First-principles data

CO2 (P6222); PET-MAD-S 1.6 (machine-learned potential); volume: 8.0 Å³/atom; vs measured: CO2 (Pa-3): volume 14.82 Å³/atom (150 K, diffraction)
zinc-blende GaP; optB88-vdW; volume: 21.1 Å³/atom; vs measured: volume 20.24 Å³/atom (diffraction)
Ca3CdO4 (Cmmm), -0.5% uniaxial strain along [100]; GGA-PBEsol; volume: 13.4 Å³/atom
rutile-type Br2Ca, +2% uniaxial strain along [110]; GGA-PBE; volume: 35.1 Å³/atom; vs measured: unstrained Br2Ca (Pnnm): volume 32.74 Å³/atom (diffraction)